Simulation summary

crystal	symmetry	case	theory	remark	theoretical smallest direct gap [eV]	measured
HgZn3S2Se2	Cm	-0.75% uniaxial strain along [100]	vdW-DF	-	0.760	-
ordered Si0.5Ge0.25Sn0.25	R3m	-	HSE	-	0.557	-
high tridymite (SiO2)	-	+4.5% shear strain between [1-100] and [11-20]	GGA-PBEsol	-	5.381	unstrained SiO2 (P42/mnm): optical gap = 8.75 eV (single crystal, 290 K, optical absorption threshold)
MgZn2O3	P3m1	+1.5% biaxial strain in the (10-10) plane	GGA-PBEsol	-	1.058	MgZn2O3 (alloy, P63mc): band gap = 3.99 eV (film, optical transmission)
BeZnO2	P3m1	+1.5% biaxial strain in the (0001) plane	PBE0@PBE	-	4.748	-
Zn4SSeTe2	Pm	at 0.5 GPa	GGA-PBE	-	0.386	-
cubic BaZrO3	Pm-3m	at 4.5 GPa	GLLB-SC	-	6.357	BaZrO3 (cubic perovskite, Pm-3m) at ambient pressure: smallest direct gap = 4.89 eV (UV-visible transmittance)
monoclinic ZrO2	P21/c	-4.5% biaxial strain in the (001) plane, other dimensions held	HSE06@PBE	-	5.881	unstrained ZrO2 (monoclinic, P21/c): smallest direct gap = 5.3 eV (electron energy loss spectroscopy)
ordered HgSe0.75S0.25	P-43m	on the lattice of Cd4Se3S	PBEsol0	-	0.556	-
rocksalt PbTe	-	-	PBE0@PBE	-	1.587	smallest direct gap = 0.32 eV (rocksalt, 300 K)
GeS2	-	sheet	HSE	-	2.777	-
HfZr2SiO8	Pmmm	-	r²SCAN	-	2.180	-
wurtzite BeTe	-	+1.5% biaxial strain in the (0001) plane	HSEsol	-	3.252	unstrained BeTe (F-43m): smallest direct gap = 4.1 eV (298 K)
TiSiO4	Cmmm	-	GW (G0W0 from LDA)	-	2.870	-
Na6SbBi	P-6m2	-	revPBE	doubtful: the gap is so narrow that the bands may be crossed or inverted	0.035	-
tetragonal BeSO4	-	at 6 GPa	HSE06@PBE	-	9.807	-